Calculated properties

## Al3 Cu1 Ru2 (P4/mmm, #123)
OFR2 results
volume per atom: 13 Å³ per atom

## ordered Sn$_{0.375}$Si$_{0.625}$ (P-43m, #215)
PET-OMat-S (machine-learned potential) results
volume per atom: 26 Å³ per atom

## half-Heusler CuMgBi (F-43m), at 3 GPa
HSE03 results
volume per atom: 21 Å³ per atom

## Ag1 Cl4 Li3 (R3m, #160), biaxial ε$_{∥}$ = +1%, (0001) plane
BLYP results
volume per atom: 25 Å³ per atom

## SrTa$_{2}$O$_{6}$ (strontium metatantalate) (C2/m, #12)
vdW-DF2 results
volume per atom: 16 Å³ per atom
measured: SrTa2O6 (Pnma): volume 13.12 Å³/atom (diffraction)

## Al3 As1 P2 (Imm2, #44), biaxial ε$_{∥}$ = +1.6%, (001) plane
DFT-LDA results
volume per atom: 21 Å³ per atom

## Ag2ZnSiS4 (Pc), -2% uniaxial strain along [001]
r²SCAN+D3(BJ) results
volume per atom: 20 Å³ per atom

## CsZn4BiAs2 (P4/mmm), at 1 GPa
optB88-vdW results
volume per atom: 25 Å³ per atom

## Ag1 I6 Li1 Pb2 (R3, #146), at 2 gigapascals
PET-OMat-S (machine-learned potential) results
volume per atom: 36 Å³ per atom

## ordered Hf$_{0.5}$Zr$_{0.5}$S$_{2}$ (P-3m1, #164)
MACE-MPA-0+D3(BJ) (machine-learned potential) results
volume per atom: 22 Å³ per atom

## Cd3Zn2Se3STe (Cm), +2% uniaxial strain along [010]
Stillinger-Weber (force field) results
volume per atom: 26 Å³ per atom

## As2 Mg2 Zn1 (P3m1, #156)
SCAN results
volume per atom: 20 Å³ per atom

## ordered PbS$_{0.2}$Se$_{0.6}$Te$_{0.2}$ (I4mm, #107), -1.5% [001] uniaxial strain
hybrid DFT (HSE06) results
volume per atom: 30 Å³ per atom

## In2NAs (P-4m2), -2.4% biaxial strain in the (001) plane
DFT (r2SCAN) results
volume per atom: 21 Å³ per atom

## I6 Rb3 Y1 (R-3, #148)
DFT (r2SCAN) results
volume per atom: 51 Å³ per atom

## Au1 Zn2 Zr3 (P4/mmm, #123)
DFT-LDA results
volume per atom: 18 Å³ per atom